Calculated properties

Task: estimate the PET-OMat-S (machine-learned potential) result for Mn2FeOsSi8 (I4/mmm).
Answer: bulk modulus 165 GPa

Task: estimate the PET-MAD-S 1.6 (machine-learned potential) result for zincblende CdS (F-43m).
Answer: mean lattice thermal conductivity at 300 K 15.26 W/(m K) and mean lattice thermal conductivity at 300 K with a single isotope of each element 16.08 W/(m K)
In experiments on CdS (P63mc), the thermal conductivity is 0.2 W/(cm K) (300 K).

Q: What does HSEsol give for In4N2PAs (I-4) (+1.5% biaxial strain in the (001) plane)?
A: The calculated band gap is 0.31 eV.

Task: estimate the MGGAC result for LiZnPO4 (I-4) (+1% uniaxial strain along [100], other dimensions held).
Answer: calculated smallest direct gap 6.157 eV

Task: estimate the rSCAN result for Ir2AuZn3 (P4/mmm).
Answer: formation energy -0.23 eV/atom

Q: What does r2SCAN meta-GGA give for Cs2SbOF5 (I4mm)?
A: The calculated band gap is 3.97 eV.

Task: estimate the HSE06 hybrid DFT result for Ge9Si5 (R3m).
Answer: calculated band gap 1.01 eV

Task: estimate the DFT-LDA result for Y2AlSi2 (Immm) (+0.5% biaxial strain in the (001) plane).
Answer: density of states within about 0.2 eV of the Fermi level 0.501 states/eV per atom, energy relative to the unstrained cell 0.556 meV/atom and mean in-plane stress, positive in tension 0.931 GPa

Task: estimate the MS-B86bl result for Pd3PtSi8 (Pm-3m).
Answer: calculated band gap 0.00 eV

Task: estimate the DFT (PBEsol) result for Be3Cd3S5Se (P3m1) (remark: without LO-TO splitting).
Answer: highest zone-center phonon 611 cm-1

Q: What does DFT (PBEsol) give for Rb5AuI4 (I4/mmm) (+1% biaxial strain in the (001) plane)?
A: The calculated band gap is 3.02 eV.

Task: estimate the DFT-LDA result for BaZnO2 (Cmcm) (-1% biaxial strain in the (001) plane).
Answer: volume 14.5 Å³/atom
In the lab, unstrained BaZnO2 (P3121) shows a volume of 17.00 Å³/atom (diffraction).